Measurements on bulk AlP (zincblende, F-43m) find a smallest direct gap of 3.62 eV (298 K).
Task: estimate the HSE06 result for the (110) surface plane of zinc-blende aluminum phosphide in No. 216 (7.7 Å thin film).
Answer: calculated smallest direct gap 2.537 eV

When bulk SiC (cubic, F-43m) is measured, the smallest direct gap is 6.0 eV (300 K).
Task: estimate the PBE+D3(BJ) result for the (110) surface of 3C-SiC in F-43m (4.6 Å film, hydrogen-capped).
Answer: calculated smallest direct gap 2.852 eV

Task: estimate the HSE06 result for In2AlSb2As in Imm2.
Answer: calculated smallest direct gap 0.788 eV

Q: What does PBE+D4 give for GaAl2As3 in Imm2?
A: The calculated smallest direct gap is 1.428 eV.

In the lab, AlSb (F-43m) shows a smallest direct gap of 2.27 eV (300 K).
Q: What does PBEsol give for wurtzite aluminum antimonide?
A: The calculated smallest direct gap is 0.956 eV.

Measurements on bulk GeBi2Te4 (trigonal, R-3m) find a band gap of 0.19 eV.
Task: estimate the rev-vdW-DF2 result for a 2D sheet of rhombohedral GeBi₂Te₄ in No. 166 (2-layer).
Answer: calculated smallest direct gap 0.680 eV

Experiment gives bulk PdSeS (alloy, Pbca) a band gap of 0.65 eV.
Task: estimate the HSE06 result for the (100) surface of PdSeS in Pca21 (5.8 Å film).
Answer: calculated smallest direct gap 1.590 eV

In the lab, bulk InP (F-43m) shows a band gap of 1.35 eV (300 K).
Q: What does PBEsol give for the (110) surface plane of InP (indium phosphide) (4.2 Å thin film)?
A: The calculated smallest direct gap is 1.850 eV.

In experiments on bulk SiO2 (P42/mnm), the optical gap is 8.75 eV (single crystal, 290 K, optical absorption threshold).
Q: What does PBE0@PBE give for the (001) surface plane of keatite (silica) (4.6 Å thin film)?
A: The calculated smallest direct gap is 4.394 eV.

Q: What does WC give for the (010) surface plane of monoclinic SnGe₂STe₂ in No. 8 (6.3 Å thin film)?
A: The calculated smallest direct gap is 0.871 eV.

Task: estimate the HSE06@PBE result for orthorhombic ZrSi₃O₈ in No. 65.
Answer: calculated smallest direct gap 5.106 eV

Q: What does PBE give for zinc-blende HfC in F-43m?
A: The calculated smallest direct gap is 0.295 eV.

Experimentally, MgZnO2 (alloy, P63mc) has a band gap of 4.5 eV (film).
Q: What does PBE give for the (11-20) surface of MgZnO2 in R-3m (6.1 Å film)?
A: The calculated smallest direct gap is 1.066 eV.

Q: What does PBE give for the (100) surface of TeO3 in Pnma (7.9 Å film)?
A: The calculated smallest direct gap is 0.751 eV.

Measurements on BaSnS2 (P21/c) find a band gap of 2.4 eV (monoclinic).
Task: estimate the AM05 result for monoclinic BaSnS₂ in No. 14.
Answer: calculated smallest direct gap 1.775 eV

Q: What does LDA give for the (10-10) surface of H4NF in P63mc (7.5 Å film)?
A: The calculated smallest direct gap is 5.910 eV.

Q: What does HSEsol give for a (11-20) film of LiGaTe2 (about 11 Å thick (on the ordered crystal's own axes), with S for the outermost Te)?
A: The calculated smallest direct gap is 1.478 eV.

Q: What does HSEsol give for the (100) surface plane of tetragonal HgCd₂SeTe₂ in No. 119 (9.2 Å thin film)?
A: The calculated smallest direct gap is 1.527 eV.

Task: estimate the LDA result for a sheet of Sb2Te3 in R-3m (1 layer).
Answer: calculated smallest direct gap 0.918 eV

Q: What does PBEsol give for beta-magnesium pyrophosphate in No. 12?
A: The calculated smallest direct gap is 5.638 eV.

As measured, GeBiSbTe4 (trigonal, R-3m) has a band gap of 0.2 eV.
Task: estimate the HSE06@PBE result for monoclinic GeBiSbTe₄ in No. 6 (remark: doubtful: the step to a band edge, which was taken from another method's bands, may not hold here).
Answer: calculated smallest direct gap 0.486 eV

Task: estimate the HSE06 result for the (112̄0) surface plane of rhombohedral Cd₂SSe in No. 160 (4.3 Å thin film).
Answer: calculated smallest direct gap 2.918 eV

Q: What does r²SCANh+D4 give for the (100) surface plane of alpha-cadmium sulfate in No. 31 (16.3 Å thin film)?
A: The calculated smallest direct gap is 5.040 eV.

Q: What does PBEsol give for the (100) surface plane of orthorhombic SnGeSi in No. 46 (4.1 Å slab, dangling bonds saturated with H)?
A: The calculated smallest direct gap is 1.770 eV.

Q: What does r²SCAN+D3(BJ) give for a 2D sheet of rhombohedral W₄Se₇S in No. 160 (2-layer)?
A: The calculated smallest direct gap is 1.616 eV.

In the lab, bulk MoSe2 (P63/mmc) shows a smallest direct gap of 1.42 eV (bulk).
Task: estimate the HSE06@PBE result for a 2D sheet of 3R-molybdenum diselenide in No. 160 (5-layer).
Answer: calculated smallest direct gap 1.878 eV

Q: What does HSE06 give for the (112̄0) surface plane of rhombohedral Hg₂Zn₃S₄Se in No. 160 (5.9 Å thin film)?
A: The calculated smallest direct gap is 2.649 eV.

Task: estimate the HSE06@PBE result for the (100) surface plane of tetragonal Na₂HgO₂ in No. 139 (6.9 Å thin film).
Answer: calculated smallest direct gap 2.432 eV

Experimentally, In0.5Al0.5P (zincblende random alloy, F-43m) has a smallest direct gap of 2.6 eV (film, low-temperature optical absorption).
Q: What does LDA give for the (112̄0) surface plane of rhombohedral InAlP₂ in No. 160 (9.9 Å thin film)?
A: The calculated smallest direct gap is 1.258 eV.

Task: estimate the PBEsol result for a (110) slab of InAs (indium arsenide) (roughly 9 Å in thickness, outermost As sites occupied by N).
Answer: calculated smallest direct gap 0.169 eV

In experiments on bulk GaS (P63/mmc), the smallest direct gap is 2.92 eV (modulated reflectance at room temperature).
Task: estimate the HSE06@PBE result for a 2D sheet of hexagonal GaS (gallium(II) sulfide) in No. 187 (2-layer).
Answer: calculated smallest direct gap 3.015 eV

In the lab, bulk GeO2 (rutile, P42/mnm) shows a band gap of 4.68 eV.
Task: estimate the PBE+D3(BJ) result for the (001) surface plane of alpha-cristobalite germanium dioxide (9.1 Å thin film).
Answer: calculated smallest direct gap 1.922 eV